CHf2N4 [P-3m1] by rev-vdW-DF2 => formation energy from the elements -1.2 eV per atom
CrVO4-type InO4V by hybrid DFT (HSE06) => formation energy from the elements -2.1 eV per atom
BaSi [Cmcm] by r²SCAN+rVV10 => formation energy from the elements -0.6 eV per atom [experiment: formation enthalpy -100.2 kJ/mol (powder, Knudsen effusion vapour pressures)]
AuBe5-type Ni5Zr [F-43m] by DFT (r2SCAN) => formation energy from the elements -0.3 eV per atom [experiment: formation enthalpy -209.9 kJ/mol (powder, calorimetry)]
GeSiTe3 [P21/c] by r²SCAN+rVV10 => formation energy from the elements 0.0 eV per atom
BaCu2Se2 [Pnma] by r²SCAN+rVV10 => formation energy from the elements -1.1 eV per atom
Ge4Y3 [Cmcm] by DFT (r2SCAN) => formation energy from the elements -0.9 eV per atom
Ru4Sc3Ta [I4/mmm] by DFT (r2SCAN) => formation energy from the elements -0.7 eV per atom
Dy3S7Sc2 [C2/m] by DFT (r2SCAN) => formation energy from the elements -2.3 eV per atom
LiNiNbO4 [P4122] by hybrid DFT (HSE06) => formation energy from the elements -2.3 eV per atom
ScSnTh [P63/mmc] by DFT (r2SCAN) => formation energy from the elements -0.6 eV per atom
Li4Ni(AsO4)2 [P21/c] by r²SCAN+U => formation energy from the elements -1.9 eV per atom
Al2GeN4Zn [Pmn21] by DFT (r2SCAN) => formation energy from the elements -1.0 eV per atom
2H-AgCoO2 [P63/mmc] by r²SCAN+rVV10 => formation energy from the elements -1.0 eV per atom
CsLaO2 [P63/mmc] by r²SCANh => formation energy from the elements -2.8 eV per atom
Sr2ScMoO6 [P21/c] by DFT (r2SCAN) => formation energy from the elements -3.1 eV per atom
orthorhombic PdSe2 by r²SCAN+rVV10 => formation energy from the elements -0.3 eV per atom
Mg5Cd6 [Cmmm] by DFT (r2SCAN) => formation energy from the elements -0.1 eV per atom
Na2Sn2Se5 [Pbca] by DFT (r2SCAN) => formation energy from the elements -0.8 eV per atom
PaVO5 [Pma2] by r²SCAN+U => formation energy from the elements -3.1 eV per atom
α-TiNBr [Pmmn] by optB86b-vdW => formation energy from the elements -1.5 eV per atom
cubic Laves phase Co2Gd by DFT (r2SCAN) => formation energy from the elements -0.1 eV per atom
NiIrO4 [Cmmm] by DFT (r2SCAN) => formation energy from the elements -1.0 eV per atom
Zr2GeTe [P63/mmc] by r²SCAN+rVV10 => formation energy from the elements -1.0 eV per atom
β-white P by r²SCAN+rVV10 => formation energy from the elements 0.2 eV per atom [experiment: P (red): formation enthalpy -18.4 kJ/mol (298 K)]
SbSn4Te7 [P-3m1] by r²SCAN+rVV10 => formation energy from the elements -0.2 eV per atom
AgBi2Gd [P4/nmm] by r²SCAN+rVV10 => formation energy from the elements -0.5 eV per atom
Al10Mn3 [P63/mmc] by DFT (r2SCAN) => formation energy from the elements -0.2 eV per atom
Fe2Co3Ga [P-3m1] by DFT (r2SCAN) => formation energy from the elements -0.2 eV per atom
HgTe3Zn2 [Imm2] by DFT (r2SCAN) => formation energy from the elements -0.4 eV per atom
Ru6Tm5U [Immm] by DFT (r2SCAN) => formation energy from the elements -0.6 eV per atom
Cu2La3Sn7 [Cmmm] by DFT (r2SCAN) => formation energy from the elements -0.6 eV per atom